Simulation summary

Crystal; Symmetry; Case; observed; Functional; V/N [Å3/atom]
BiTaO4; I41/a; -; BiTaO4 (Pnna): volume = 13.72 Å³/atom (diffraction); PW91; 13.8
InScMn2O6; P-3m1, No. 164; -; -; PET-OMat-S (machine-learned potential); 11.9
YAl7N8; P4/mmm, No. 123; pressurized to 1.5 GPa; -; PET-OMAD-S (machine-learned potential); 9.2
Ga2Al2Se3S; P3m1, No. 156; -; -; PET-OMAD-S+D3(BJ) (machine-learned potential); 22.4
Zr3NbTi4Si8; Pmm2, No. 25; -; -; PBE; 16.1
La2Ag4CdGa; R-3m, No. 166; -; -; PBE; 23.4
CuIn2Al3O8; Cm, No. 8; -; -; MACE-MPA-0 (machine-learned potential); 11.4
BC8 germanium; -; -; Ge (Fd-3m): volume = 22.63 Å³/atom (diffraction); r2SCAN; 21.2
Na2Nb3S6; R32, No. 155; under uniaxial strain of +1% in the [0001] direction; -; PBEsol; 19.1
FeCo7; P-6m2, No. 187; -; -; MEAM (force field); 11.2
ScNbSn4; F222, No. 22; (010) biaxial strain, ε = +1%; -; revPBE; 23.3
Ir2PdNiGe4; Pm, No. 6; -; -; PBEsol; 15.0